Calculated properties

Compound & Symmetry & System & measured & Theory & Result \\
\hline
α-quartz silica & - & (0001) biaxial strain, ε = +2.4% & unstrained SiO2 (α-quartz, P3121): a = 4.913, c = 5.405 Å; unstrained SiO2 (β-quartz (low-temperature form, trigonal), P3121): density 2.65 g/cm³ (293 K) & PBEsol & cell length a 5.078 Å; c lattice constant 5.435 Å; mass per unit volume 2.466 g/cm3; average nearest-neighbor distance 1.622 Å; shortest Si–neighbor distance in the first coordination shell 1.622 Å; longest Si bond length in the first coordination shell 1.624 Å \\
AlBP2 & R3m & - & - & PBEsol & cell length a 3.504 Å; c lattice constant 17.84 Å; mass per unit volume 2.619 g/cm3; average nearest-neighbor distance 2.076 Å; shortest B–neighbor distance in the first coordination shell 1.965 Å; longest B bond length in the first coordination shell 2.111 Å \\
NaInS₂ & R-3m, rhombohedral & - & a = 3.803, c = 19.89 Å (α-NaFeO2 type, X-ray diffraction) & PBEsol & cell length a 3.800 Å; c lattice constant 19.89 Å; mass per unit volume 4.044 g/cm3; average nearest-neighbor distance 2.694 Å; average nearest-neighbor distance around In (CN = 6) 2.634 Å \\
ScIn2AlN4 & Cmmm & - & - & PBEsol & cell length a 6.331 Å; length of lattice vector b 8.948 Å; c lattice constant 3.182 Å; mass per unit volume 6.588 g/cm3; average nearest-neighbor distance 2.183 Å \\
SrMg₂N₂ & P-3m1, trigonal & (0001) biaxial strain, ε = +0.8% & unstrained SrMg2N2 (P-3m1): a = 3.622, c = 6.359 Å & PBEsol & cell length a 3.634 Å; c lattice constant 6.290 Å; mass per unit volume 3.791 g/cm3; average nearest-neighbor distance 2.285 Å; shortest Mg–neighbor distance in the first coordination shell 2.173 Å; longest Mg bond length in the first coordination shell 2.228 Å \\
YAg & Pm-3m & - & a = 3.62 Å (CsCl type, 298 K) & PBEsol & cell length a 3.581 Å; mass per unit volume 7.116 g/cm3; average nearest-neighbor distance 3.101 Å \\
NaNCO & R3m & +1% biaxial strain in the (0001) plane & unstrained NaNCO (F5_1 type, R3m): density 1.937 g/cm³; unstrained NaNCO (R3m): a = 3.576, c = 15.1 Å & r2SCAN & cell length a 3.597 Å; c lattice constant 15.00 Å; mass per unit volume 1.927 g/cm3; average nearest-neighbor distance 1.507 Å; shortest N–neighbor distance in the first coordination shell 1.186 Å; longest N bond length in the first coordination shell 1.186 Å \\
fluorite-type PtAl2 & Fm-3m & - & a = 5.92 Å (cF12), density 7.963 g/cm³ (X-ray) & PBEsol & cell length a 5.896 Å; mass per unit volume 8.069 g/cm3; average nearest-neighbor distance 2.553 Å \\
B1 lithium chloride & - & - & a = 5.143 Å (rock salt, X-ray diffraction), density 2.07 g/cm³ (cubic, 298 K) & PBEsol & cell length a 5.061 Å; mass per unit volume 2.172 g/cm3; average nearest-neighbor distance 2.530 Å; average nearest-neighbor distance around Li (CN = 6) 2.530 Å \\
rocksalt lead selenide & Fm-3m, cubic & (111) biaxial strain, ε = -1.5% & unstrained PbSe (Fm-3m): density 8.15 g/cm³ (300 K); unstrained PbSe (cubic, Fm-3m): a = 6.124 Å (299 K) & PBEsol & cell length a 6.068 Å; mass per unit volume 8.514 g/cm3; average nearest-neighbor distance 3.034 Å; shortest Pb–neighbor distance in the first coordination shell 3.034 Å; longest Pb bond length in the first coordination shell 3.034 Å; perpendicular strain ε⊥ along the (111) normal 1.669 % \\
brucite MgH₂O₂ & - & -0.5% uniaxial strain parallel to [11-20] & unstrained MgH2O2 (brucite, P-3m1): a = 3.147, c = 4.769 Å (299 K, X-ray diffraction), density 2.4 g/cm³ (synthetic) & PBE+D3(BJ) & cell length a 3.152 Å; c lattice constant 4.588 Å; mass per unit volume 2.461 g/cm3; average nearest-neighbor distance 1.191 Å; shortest O–neighbor distance in the first coordination shell 0.965 Å; longest O bond length in the first coordination shell 0.965 Å \\
B₂NP & Amm2, orthorhombic & - & - & PBE+D3(BJ) & cell length a 2.871 Å; length of lattice vector b 3.261 Å; c lattice constant 8.942 Å; mass per unit volume 2.642 g/cm3; average nearest-neighbor distance 1.560 Å; shortest P–neighbor distance in the first coordination shell 1.844 Å \\
MgCdZnTe₃ & P3m1, trigonal & - & - & PBEsol & cell length a 4.474 Å; c lattice constant 11.01 Å; mass per unit volume 5.090 g/cm3; average nearest-neighbor distance 2.709 Å \\
ruthenium(IV) oxide & P4₂/mnm, tetragonal & - & a = 4.52, c = 3.12 Å (C4 (rutile) type), density 7200 kg/m³ (tetragonal) & PBEsol & cell length a 4.466 Å; c lattice constant 3.094 Å; mass per unit volume 7.160 g/cm3; average nearest-neighbor distance 1.934 Å; average nearest-neighbor distance around Ru (CN = 6) 1.960 Å \\
D022 TaAl3 & I4/mmm & - & a = 3.842, c = 8.553 Å (diffraction), density 7.02 g/cm³ (given as specific gravity) & PBEsol & cell length a 3.829 Å; c lattice constant 8.502 Å; mass per unit volume 6.978 g/cm3; average nearest-neighbor distance 2.707 Å \\
Zn₂STe & P3m1, trigonal & at 1 GPa & - & PBEsol & cell length a 4.015 Å; c lattice constant 6.616 Å; mass per unit volume 5.222 g/cm3; average nearest-neighbor distance 2.390 Å; shortest S–neighbor distance in the first coordination shell 2.303 Å; longest S bond length in the first coordination shell 2.405 Å \\